BaAu4Ga4 [I4/m, no. 87]; DFT-r2SCAN; average volume per atom 21.5 Å^3/atom
Zn2SiO4-III [Pnma]; r2SCAN+rVV10; average volume per atom 12.2 Å^3/atom [measured: Zn2SiO4 (R-3): volume 12.46 Å³/atom (diffraction)]
Al17O21N3 [P1, no. 1]; DFT-HSE06; average volume per atom 9.1 Å^3/atom
Hf2VIr3 [R-3m, no. 166]; DFT-r2SCAN; average volume per atom 16.3 Å^3/atom
FeB-type HfSi; r2SCAN+rVV10; average volume per atom 16.8 Å^3/atom [measured: volume 16.97 Å³/atom (diffraction)]
EuCO3 [Pnma]; DFT-r2SCAN; average volume per atom 12.8 Å^3/atom
ErNbN2 [P63/mmc, no. 194]; r2SCAN+rVV10; average volume per atom 11.8 Å^3/atom
Cu2O(SO4) [C2/m, no. 12]; DFT-r2SCAN; average volume per atom 11.9 Å^3/atom [measured: volume 11.94 Å³/atom (diffraction)]
ThAl2 [Fd-3m, no. 227]; DFT-r2SCAN; average volume per atom 21.6 Å^3/atom [measured: ThAl2 (P6/mmm): volume 23.13 Å³/atom (diffraction)]
Ca10Al6Ge9 [R-3m, no. 166]; DFT-r2SCAN; average volume per atom 23.4 Å^3/atom
Ga2MoO6 [P42/mnm, no. 136]; DFT-r2SCAN; average volume per atom 10.3 Å^3/atom
Fe7Al3 [R-3m, no. 166]; r2SCAN+rVV10; average volume per atom 12.1 Å^3/atom